Formula; Symmetry; System; measured; Functional; Cell volume per atom [Å3/atom]
Sc4Te3; Cmmm; -; -; r²SCAN; 27
NbIrZn; #216; -; -; r²SCAN; 18
Gd3Sb5O12; I-43m; -; volume 15.99 Å³/atom (diffraction); r²SCAN; 16
ordered Mg₀.₄₃₇₅Hg₀.₅₆₂₅O; #12; spin-paired calculation; -; B3LYP; 14
Co₁₀Ge₃O₁₆; #166; -; volume 10.18 Å³/atom (295 K, diffraction); HSE06; 10
ZrSn(BO3)2; R-3; -; -; r²SCAN+rVV10; 12
ZnZr6N4; Cmcm; -; -; revTPSS; 14
Ag₂SnTe₃; #44; -; -; r²SCAN+rVV10; 33
PtSbSe; #198; -; -; r²SCAN+rVV10; 21
LaCuOS; #129; -; volume 17.00 Å³/atom (diffraction); r²SCAN; 17
CaRh₆Sb₄; #187; -; -; r²SCAN+rVV10; 18
Zr2SbN2; P63/mmc; -; -; r²SCAN; 17